compound	symmetry	system	functional	remark	result	expt.
AlFeB2O6	R-3	-	r²SCAN+rVV10	not the ground state	formation energy -2.6 eV/atom	-
MgCdZn2Te2Se2	C2	-	r2SCAN	-	volume 28 Å³/atom	-
MgTe	F-43m	+0.8% isotropic strain within the (001) plane	PET-OMat-S (machine-learned potential)	-	mean lattice thermal conductivity at 300 K 14.63 W/(m K); lattice thermal conductivity across the c axis at 300 K 14.75 W/(m K); lattice thermal conductivity along the c axis at 300 K 14.39 W/(m K); mean lattice thermal conductivity at 300 K with a single isotope of each element 15.16 W/(m K)	-
HfV2CN2	I4mm	-	r2SCAN	-	volume 10 Å³/atom	-
MgZn3S4	P-43m	-1.5% biaxial strain in the (001) plane	PBEsol	-	volume 20 Å³/atom	-
Zn2Hg3STe4	Cm	-	PBEsol	-	formation energy -0.3 eV/atom	-
Hf2Si	I4/mcm	-	PBEsol	-	volume 18 Å³/atom	-
Ga8PAs6Sb	R3m	-	PET-OMat-S (machine-learned potential)	-	bulk modulus 58 GPa	-
SrAl2P2	R-3m	-	PBEsol+D3(BJ)	-	shear modulus (Hill average) 43.52 GPa; Young's modulus (Hill average) 108.1 GPa; elastic constant C11 141.6 GPa; elastic constant C12 33.64 GPa; elastic constant C13 38.74 GPa; elastic constant C33 124.6 GPa	-
CaO2	Immm	-2.25% isotropic strain within the (100) plane	PET-OMat-S (machine-learned potential)	-	volume 13 Å³/atom	-
Pd7Cd	Fm-3m	+2.4% uniaxial strain along [110]	GFN1-xTB (tight binding)	-	volume 16 Å³/atom	-
Ca2MgN2	C2/m	+1% biaxial strain in the (001) plane	MACE-MPA-0 (machine-learned potential)	-	volume 18 Å³/atom	-
Ca2Ag3Sn	R-3m	-	r2SCAN	-	resistivity at 300 K 23 μΩ cm	-
PtPd2Al	P4/mmm	keeping the PtPd2In lattice	r²SCAN+SOC	-	density of states within about 0.2 eV of the Fermi level 0.750 states/eV per atom; mean Fermi velocity 3.564 10⁵ m/s	-
quartz-type GeO2	-	shear strain of +6.75% between the [1-100] and [11-20] directions	PBEsol	-	energy relative to the unstrained cell 3.349 meV/atom; shear stress 1.188 GPa	-
Ba2SrCaS4	P2/m	-	r2SCAN	doubtful	electron effective mass 0.45 m_e	-
Zn2Si	Fm-3m	-	PET-OMat-S (machine-learned potential)	-	formation energy 0.1 eV/atom	-
Co2CdGe2	P-3m1	-	PBEsol	-	lowest optical phonon at the zone centre (negative if imaginary) 110.1 cm⁻¹	-
Zn3PdAg	C2/c	-	PET-OMAD-S (machine-learned potential)	without LO-TO splitting	highest zone-center phonon 218 cm-1	-
In2SbBi	I-42d	-	r2SCAN	without LO-TO splitting	highest zone-center phonon 170 cm-1	-
Ti4Al	I4/m	keeping the Zr4Al lattice	PBEsol+SOC	-	density of states within about 0.2 eV of the Fermi level 1.560 states/eV per atom; largest spin moment on one atom 0.136 μB; largest orbital moment on one atom, in size 0.002 μB	-
MgGeN2	R-3m	-	PBEsol	-	calculated band gap 2.4 eV	MgGeN2 (Pna21): band gap = 4.28 eV (film, optical transmittance)
PbCu2SiSe2Te2	C2	-	r²SCAN+rVV10	-	hole mass (harmonic mean over directions) 0.905 m_e	-
HfTaGaC	P-3m1	-0.5% isotropic strain within the (11-20) plane	PBEsol	-	volume 15 Å³/atom	-
MgCd2STe2	P3m1	-	HSE06	-	volume 31 Å³/atom	-
2H-ScCuO2	P6_3/mmc	uniaxial strain ∥ [0001]: -1%	r2SCAN	-	calculated smallest direct gap 2.596 eV	unstrained ScCuO2 (3-layer polytype, R-3m): optical gap = 3.88 eV (powder, UV-vis absorption spectra)
SO2	P2_12_12_1	shear strain of +3% between the [001] and [010] directions	PET-MAD-S 1.6+D3(BJ) (machine-learned potential)	-	lowest optical phonon at the zone centre (negative if imaginary) 54.31 cm⁻¹	-
Ti2AlN	P6_3/mmc	uniaxial strain ∥ [1-100]: +2%	r2SCAN	-	density of states within about 0.2 eV of the Fermi level 0.457 states/eV per atom; energy relative to the unstrained cell 4.696 meV/atom; uniaxial stress, positive in tension 5.769 GPa	-
D022 TaNi3	I4/mmm	+2.4% biaxial strain in the (100) plane	LDA	-	volume 12 Å³/atom	unstrained TaNi3 (I4/mmm): volume = 12.26 Å³/atom (diffraction)
Ba2ZrSnN4	I-4	-	PBEsol	-	calculated smallest direct gap 1.972 eV	-
AgCNS	R3m	uniaxial strain ∥ [1-100]: +1%	r2SCAN	without LO-TO splitting	highest zone-center phonon 2204 cm-1	unstrained AgCNS (C2/c): highest zone-centre phonon = 2150 cm⁻¹ (powder, Raman)
ZrNi5	Cmmm	-	AM05	-	density of states within about 0.2 eV of the Fermi level 0.975 states/eV per atom	-